Measurements on HfCuKSe3 (P21/m) find a band gap of 1.3 eV (powder, diffuse reflectance). With HSE06, we obtain for HfCuKSe3 (space group Cmcm, orthorhombic) a calculated least direct gap of 1.15 eV.
Calculations on KB5C (space group Pnma) with HSE06 yield a calculated least direct gap of 1.88 eV.
Calculations on Li6NBr2F (space group Fm-3m, cubic) with HSE06 yield a calculated least direct gap of 3.41 eV.
Calculations on Rb2Ni3S4 (space group Fmmm) with HSE06 yield a calculated least direct gap of 2.61 eV.
Calculations on WTiK2N4 (space group I-4, tetragonal) with HSE06 yield a calculated least direct gap of 3.11 eV, a density of 4.36 g/cm³ and an energy above competing phases of -44 meV/atom.
As measured, BiOF (P4/nmm) has a band gap of 3.4 eV and a density of 9 g/cm³ (zavaritskite, synthetic). With HSE06, we obtain for zavaritskite (BiOF) a calculated least direct gap of 4.52 eV, a calculated band gap with spin-orbit coupling of 4.06 eV, a density of 9.29 g/cm³ and an energy above competing phases of 7 meV/atom.
Calculations on MgCaSi2N4 (space group I-4, tetragonal) with HSE06 yield a calculated least direct gap of 5.31 eV.
With HSE06, we obtain for NaPb2SbTe4 (space group P2/m) a calculated least direct gap of 0.38 eV.
With HSE06, we obtain for ScGaS2 (space group R-3m) a calculated least direct gap of 1.70 eV.
Calculations on ZrCs4Te3Se (space group Pnma, orthorhombic) with HSE06 yield a calculated least direct gap of 3.10 eV.
With HSE06, we obtain for RbNH2SO3 (space group Cm, monoclinic) a calculated least direct gap of 6.76 eV.
Calculations on Nb2CdBa3O9 (space group P-3m1, trigonal) with HSE06 yield a calculated least direct gap of 4.63 eV.